formula, symmetry, system, method, remark, result, measured
CoNiB, P4/mbm, (310) surface, r2SCAN, -, workfunction 4.7 eV, -
ordered RuGe0.25Si0.75, R3, -, HSE06, -, calculated smallest valence-to-conduction band separation at the same k-point 0.80 eV; calculated band gap including spin-orbit coupling 0.60 eV, -
rhombohedral KNbO3, R3m, -, r2SCAN+rVV10, -, ΔH_f -2.8 eV/atom, "KNbO3 (orthorhombic perovskite, Amm2): formation enthalpy -1336 kJ/mol (powder, 298 K, oxide melt solution calorimetry with thermochemical cycle)"
Ba2NiO5Zn, Amm2, -, r2SCAN+U, -, B_0 85 GPa, -
Cs8N22O2(101) slab, Pmm2, -, r2SCAN, -, specific surface energy 0.1 J/m², -
LuV6S8, P2/m, -, r2SCAN, -, B_0 81 GPa, -
Mn3Nb8O16, P-1, -, r2SCAN, -, calculated band gap 0.7 eV, -
Ca3CdO4, Pm-3m, -, r2SCAN, -, ΔH_f -2.7 eV/atom, -
Sn8TeS7, R3, -, HSE06, -, calculated band gap 1.2 eV, -
IrNaO3, R-3, -, r2SCAN, -, crystal density 6.99 g/cm³; formation energy with respect to competing phases 10 meV atom⁻¹; cohesive energy (E_coh) 4.52 eV/atom, -
InSiAsO6, P312, -, r2SCAN, -, r2SCAN electronic dielectric constant 3.70, -
CrSi2, I4/mmm, -, LDA, -, B_0 219 GPa, CrSi2 (P6222): bulk modulus 172 GPa (single crystal)
Y2Si3O3N4, P-421m, -, PBEsol, -, ΔH_f -2.2 eV/atom, -
Cu2NiO4, C2/m, -, r2SCAN, -, ΔH_f -0.8 eV/atom, -
AlIrSr, P4/nmm, -, r2SCAN+rVV10, -, ΔH_f -0.6 eV/atom, -
Ge2KP3Si, Pmc21, -, r2SCAN, -, cell volume per atom 25 Å³ per atom, -
Be3AlPON4, P21, -, r2SCAN+rVV10, -, cell volume per atom 8 Å³ per atom, -
CTaW2, P4/nmm, -, r2SCAN, -, ΔH_f -0.3 eV/atom, -
NbPdTe5, Cmcm, -, r2SCAN+rVV10, -, G 17 GPa; E 43 GPa, -
Rb4Ca3WO8, P63/mmc, (10-10) surface, r2SCAN+rVV10, about 0.9 eV less on a face of like energy; a learned potential puts a cut that couldn't be used 0.06 J/m² lower, depth of the valence band maximum below the vacuum level in semilocal DFT 3.96 eV; electron affinity E_ea calculated with a semilocal XC functional 1.33 eV, -
O4TiV, C2221, -, HSE06, -, calculated band gap 2.2 eV, -
AuCu3-type LaPd3(111) slab, -, -, the study of adsorption in HSE06+D4 (starting from r2SCAN's structures), -, HSE06+D4 adsorption energy of hydrogen -1.02 eV; CO adsorption energy (HSE06+D4) -1.66 eV; E_ads(H) − E_ads(CO) (HSE06+D4) 0.64 eV, -
GaNaTe2, Fdd2, spin-unpolarized, r2SCAN+rVV10, -, crystal density 4.62 g/cm³; cohesive energy (E_coh) 2.98 eV/atom, -
Al3CNb3, Fd-3m, He_i, r2SCAN, -, change in total magnetic moment of the cell on adding one He atom 0.00 Bohr magnetons, -
HfLa2NiO6, P21/c, -, r2SCAN, -, magnetization M 0.0 μ_B/atom, -
N3Sr5, Cmcm, -, r2SCAN+rVV10, -, cell volume per atom 26 Å³ per atom, -
Ag3Al2C, P63/mmc, -, r2SCAN, -, magnetization M 0.0 μ_B/atom, -
BeRb2S4Si, C2/c, -, r2SCAN, -, G 19 GPa; E 48 GPa, -
β-GaSe, -, -, HSE06, -, calculated band gap 1.7 eV, "band gap 2.01 eV (295 K, photoluminescence peak)"
Al3CuN5P(001) slab, P21, -, r2SCAN, -, specific surface energy 2.0 J/m², -
ordered Hf0.5Ti0.5O2, I41/a, -, r2SCAN, -, cell volume per atom 11 Å³ per atom, -
CuTiZn2, P4/mmm, -, r2SCAN, -, max. atomic moment 1.19 Bohr magnetons; net magnetization 0.00 T; magnitude of the spin polarization at the Fermi level 0.00 %; min(E_non-FM) − E_FM -132 meV per magnetic atom, -